DFT results

orthorhombic NbW₃Se₈ (Pmm2) by r²SCAN+rVV10 -> density of states N(E) averaged over approximately EF ± 0.4 eV 0.240 states/eV per atom
Ga₄TeSeS₂, two-dimensional (2D) nanosheet by HSE06 hybrid DFT (remark: doubtful: it includes the strain energy of another functional's geometry) -> alloy formation energy referenced to the corresponding Ga₂SeS and Ga₂TeS sheets 2.350 meV per atom
monoclinic In₂Al₂N₃P (Cm), C on the N site (next to 2 Al), 1-in-12 replacement by r2SCAN meta-GGA (remark: doubtful) -> ΔE_sub 2.74 eV
ZrHfO4 (P2/c), (001) surface, 7.9 Å film by HSE06@PBE -> theoretical minimum direct band gap 5.436 eV
MoSSe (P63mc), sheet, 1 layer by DFT-LDA -> energy of cleavage 0.25 J/m^2
monoclinic InGaSb₂ (Cm), neutral missing Sb atom (next to 4 In and 2 Sb), 32-atom simulation cell by DFT (PBEsol) -> density of states N(E) averaged over approximately EF ± 0.4 eV 0.434 states/eV per atom
monoclinic MgCd₂ZnS₄ (Pm), neutral missing Mg atom, (001) biaxial strain ε = -1.2% ({10-10} in hexagonal indices), 32-atom cell, elemental reference states by DFT (PBEsol) -> defect formation energy 5.56 eV
tetragonal Rb₂ClF (P4/mmm) by SevenNet-0 (machine-learned potential) -> mean atomic volume 31.3 Å^3/atom
hexagonal MnSb (P6₃/mmc), Ni on the Mn site, 1-in-16 replacement by DFT (PBEsol) -> lattice parameter a 3.980 Å, c-axis lattice parameter 5.396 Å, ⟨d⟩ from the doped site to its 8 NNs 2.635 Å, per-atom volume change ΔV/V0 -1.709 %
LaCu2In, (110) film, about 7 Å thick by revPBE -> workfunction 2.71 eV
211 MAX phase Zr₂CAl, (101̄0) surface, film thickness 14.2 Å by r2SCAN meta-GGA -> workfunction 3.72 eV
orthorhombic Li₈SiGeO₈ (Amm2) by DFT (PBEsol) -> crystallographic density Dx 2.829 g/cm^3, ⟨dNN⟩ 1.808 Å, lattice parameter a 5.961 Å, unit-cell edge length b 7.664 Å, c-axis lattice parameter 7.305 Å, Ge–neighbour distance averaged over the 4 closest atoms 1.772 Å
TiO2(B) (C2/m), (100) surface, 11.7 Å film by SCAN (remark: doubtful: it includes the strain energy of another functional's geometry) -> γ_surf 0.93 J/m^2; vs experimental value: TiO2 (rutile, P42/mnm): mean surface energy = 2.2 J/m² (anhydrous surface)
trigonal AuCuSnBi (P3m1), (112̄0) surface, film thickness 4.4 Å by DFT (PBE) -> γ_surf 0.46 J/m^2
orthorhombic SrPb (Cmcm), (010) surface, film thickness 18.6 Å by DFT (PBE) -> ⟨dNN⟩ 3.339 Å, slab thickness d between the centres of the outermost atoms 15.47 Å, minimum nearest-neighbour distance 3.158 Å
CsCl-type LiHg (Pm-3m), neutral Li vacancy, 32-atom cell, Li-rich by PET-OMAD-S (machine-learned potential) -> defect formation energy 1.06 eV
monoclinic ZrSiC₂ (Cm) by r²SCAN+rVV10 -> mean atomic volume 12.9 Å^3/atom
orthorhombic In₅P₂As₂Sb (Imm2) by DFT (PBE) -> lattice parameter a 4.373 Å, unit-cell edge length b 21.92 Å, c-axis lattice parameter 6.164 Å, crystallographic density Dx 5.103 g/cm^3, ⟨dNN⟩ 2.638 Å, minimum nearest-neighbour distance 2.585 Å
rhombohedral Bi₂SSeTe (R3m), two-dimensional (2D) nanosheet, 1-layer-thick film by PBE+D3(BJ) (remark: doubtful) -> E_vac − E_CBM 4.93 eV
orthorhombic Sc₃AlInN₅ (Cmcm) by r2SCAN meta-GGA -> mean atomic volume 11.2 Å^3/atom
α-quartz GeO₂, (0001) surface, film thickness 9.6 Å by r2SCAN meta-GGA -> E_vac − E_CBM 4.69 eV
L12 MnPt3 (Pm-3m) by r2SCAN meta-GGA -> density of states N(E) averaged over approximately EF ± 0.2 eV 0.677 states/eV per atom, average electron speed at the Fermi level 4.928 10⁵ m/s, spin polarization near EF 23.00 %, largest local magnetic moment (spin contribution) 4.002 Bohr magnetons; vs experimental value: ordered moment = 3.6 μB (for Mn, 77 K, neutron diffraction with magnetization)
trigonal AgAl (P3m1), Au on the Ag site (site 1 of 4), 1-in-16 replacement by DFT (PBEsol) -> lattice parameter a 2.879 Å, c-axis lattice parameter 18.23 Å, ⟨d⟩ from the doped site to its 12 NNs 2.881 Å, per-atom volume change ΔV/V0 0.027 %
ZrNiGeSi (Pm), Sb substituting for Si (4-fold site), 25% Sb by r2SCAN meta-GGA -> density of states N(E) averaged over approximately EF ± 0.4 eV 0.507 states/eV per atom